First-principles data

Compound & Space group & Method & Energy of formation [eV/atom] & experiment \\
\hline
orthorhombic Sn$_3$HgCs$_2$S$_8$ & P2$_1$2$_1$2$_1$ & optB86b-vdW & -0.66 & - \\
Li2PbGeS4 & I-42m & DFT-PBE & -0.83 & - \\
NaLiHSiB3O8 & P21/c & vdW-DF3-opt2 & -2.47 & - \\
rhombohedral barium orthovanadate & R$\bar{3}$m & BLYP & -3.04 & - \\
hexagonal perovskite Nb$_4$Ba$_5$O$_{15}$ & - & DFT-PBE & -2.93 & - \\
orthorhombic Mn$_3$B$_4$ & Immm & DFT-PBE & -0.40 & formation enthalpy = -236.4 kJ/mol, or -0.35 eV/atom (orthorhombic, 298 K) \\
sodium chloride & - & revTPSS & -1.88 & formation enthalpy = -411 kJ/mol (298 K, thermochemical table) \\
orthorhombic NbCuCs$_2$Se$_4$ & Fddd & revTPSS & -1.00 & - \\